At the LAK level, In2PAs (P3m1) shows a mean atomic volume of 28.3 Å³/atom. According to PET-OMat-S (machine-learned potential), monoclinic TaW7 (P2/m) (-1.5% strain applied along the [001] axis) has a mean atomic volume of 16.3 Å³/atom. According to DFT (r2SCAN), orthorhombic ordered CdS0.25Te0.75 (Pmm2) has a mean atomic volume of 32.5 Å³/atom. At the EAM (force field) level, tetragonal CoAgCu3 (I4mm) (+0.8% equibiaxial strain in (001)) shows a mean atomic volume of 13.2 Å³/atom. In experiments on unstrained LiH (Fm-3m), the volume is 8.45 Å³/atom (diffraction). According to MACE-MPA-0 (machine-learned potential), rock-salt lithium hydride (-1.5% strain applied along the [110] axis) has a mean atomic volume of 7.9 Å³/atom. At the PET-OMat-S (machine-learned potential) level, rhombohedral Li2TaNbO6 (R-3) (5 GPa) shows a mean atomic volume of 10.6 Å³/atom. At the SevenNet-0 (machine-learned potential) level, tetragonal Cd4GeSiO8 (I-4) shows a mean atomic volume of 14.8 Å³/atom. At the DFT (PBEsol) level, Si2GeN4 (P21/m) (+2% uniaxial strain along [010]) shows a mean atomic volume of 11.2 Å³/atom. In experiments on LaCoO3 (Pm-3m), the volume is 11.15 Å³/atom (diffraction). At the PET-OMat-S (machine-learned potential) level, rhombohedral lanthanum cobaltite shows a mean atomic volume of 11.5 Å³/atom. At the PET-MAD-S 1.6 (machine-learned potential) level, orthorhombic Ag5Bi3Sb4 (Pmm2) shows a mean atomic volume of 25.3 Å³/atom. As measured, Cu (Fm-3m) has a volume of 11.79 Å³/atom (293 K, diffraction). At the PET-OMAD-S (machine-learned potential) level, fcc copper shows a mean atomic volume of 11.3 Å³/atom. At the DFT (PBEsol) level, tetragonal MnPt4Ni3 (P4mm) shows a mean atomic volume of 13.1 Å³/atom. According to MACE-MPA-0 (machine-learned potential), monoclinic ordered Si0.5Ge0.5 (C2/c) has a mean atomic volume of 21.7 Å³/atom. According to rigid-ion Morse (force field), orthorhombic GeSi2O6 (C222) (+1.2% equibiaxial strain in (001)) has a mean atomic volume of 15.0 Å³/atom. At the r2SCAN+D3(BJ) level, cubic Li3In (Fm-3m) shows a mean atomic volume of 17.7 Å³/atom. At the DFT (r2SCAN) level, monoclinic Ba2Bi2O5 (P2_1/c) shows a mean atomic volume of 18.8 Å³/atom. At the SevenNet-0 (machine-learned potential) level, rhombohedral Li4Ag2ZnGe (R3m) (-0.75% strain applied along the [0001] axis) shows a mean atomic volume of 15.8 Å³/atom. According to DFT (PBEsol), MgGePb2N4 (Ama2) has a mean atomic volume of 15.3 Å³/atom. At the SevenNet-l3i5 (machine-learned potential) level, Y4PN3 (Pm-3m) shows a mean atomic volume of 17.0 Å³/atom. According to PET-OMat-S+D3(BJ) (machine-learned potential), Ge3Si3N8 (Imm2) (+2% biaxial strain in the (001) plane) has a mean atomic volume of 9.3 Å³/atom. At the PET-OMAD-S (machine-learned potential) level, monoclinic CuZr (Cm) (+0.5% equibiaxial strain in (001)) shows a mean atomic volume of 16.9 Å³/atom. According to DFT (PBEsol), Ag3Pt (Pm-3m) (+1.5% biaxial strain in the (001) plane) has a mean atomic volume of 16.2 Å³/atom. Experiment gives SiC (F-43m) a volume of 10.35 Å³/atom (diffraction). At the DFT (PBE) level, 3C-silicon carbide shows a mean atomic volume of 10.5 Å³/atom. At the PET-OMat-S (machine-learned potential) level, trigonal Sr2PbMgNb2O9 (P-3m1) (15 GPa) shows a mean atomic volume of 12.3 Å³/atom.